r²SCAN predicts that monoclinic Zn₂Cd₂MgO₅ (Cc, no. 9) (remark: doubtful) has a reciprocal of the direction-averaged inverse hole effective mass of 0.557 m_e. rev-vdW-DF2 predicts that Nb (Im-3m) (-0.8% biaxial strain in the (110) plane) has a near-Fermi-level density of states (DOS, window half-width ≈ 0.2 eV) of 1.576 states/eV per atom, an average v_F of 5.436 10⁵ m/s, an E(ε) − E(0) of 1.215 meV/atom and a half-trace of the in-plane stress tensor (compression negative) of -1.325 GPa. rVV10 gives tetragonal Co₂PdPt₂Mn (P4mm, no. 99) a mean atomic volume of 14 Å3/atom. PET-OMat-S (machine-learned potential) gives tetragonal Mn₅Sr₅O₁₃ (P4/m, no. 83) (remark: not the ground state) a mean atomic volume of 13 Å3/atom. Experimentally, Mn5Sr5O13 (P4/m) has a volume of 12.29 Å³/atom (293 K, diffraction).